DFT results

## K2AgIn3Se6 (space group C2/c)
LAK results
formation energy: -0.97 eV per atom

## KAsSe2 (space group Cc)
BEEF-vdW results
formation energy: -0.65 eV per atom

## Mn3Ta2O8 (space group I4_1/a)
rev-vdW-DF2 results
formation energy: -2.30 eV per atom

## B2 NiGa (space group Pm-3m)
r2SCAN-L results
formation energy: -0.30 eV per atom
measured: formation enthalpy = -89.7 kJ/mol (give or take 0.02, by high-temperature direct synthesis calorimetry)

## ulexite (NaCaB5O6(OH)6·5H2O)
r2SCANh results
formation energy: -1.75 eV per atom

## honeycomb Li2IrO3
BLYP results
formation energy: -1.53 eV per atom

## Ba4Ru3O10 (space group Cmce)
revPBE results
formation energy: -1.77 eV per atom

## Mg2Cu (space group Fddd)
RPBE results
formation energy: -0.11 eV per atom
measured: formation enthalpy = -28.8 kJ/mol (298 K)

## Tl3AsSe3 (space group R3m)
r2SCAN+rVV10 results
formation energy: -0.37 eV per atom

## scheelite-type EuWO4
HSE06, corrected for spin-orbit coupling results
formation energy: -2.65 eV per atom

## β-Ti3Au (space group Pm-3n)
DFT-r2SCAN results
formation energy: -0.38 eV per atom

## D024 TiNi3
DFT (LDA) results
formation energy: -0.54 eV per atom
measured: formation enthalpy = -33.5 kcal/mol (hexagonal, 298 K)